Computed values

| formula | symmetry | system | lab value | functional | remark | result |
|---|---|---|---|---|---|---|
| TiZrS2Se2 | P3m1 | - | - | PBE+D3(BJ) | - | bulk modulus 38 GPa |
| strontium aluminum niobate | P4/mmm | +1.5% uniaxial strain along [100], other dimensions held | - | PET-OMAD-S (machine-learned potential) | - | energy relative to the unstrained cell 2.740 meV/atom; uniaxial stress, positive in tension 4.779 GPa |
| K2Hg3Pb2S8 | C2 | - | - | DFT (PBEsol) | - | hole mass (harmonic mean over directions) 0.919 m_e |
| low quartz (silica) | - | - | formation enthalpy -910.6 kJ/mol (298.15 K, CODATA key value) | LAK | doubtful: it includes the strain energy of another functional's geometry | formation energy -3.06 eV per atom |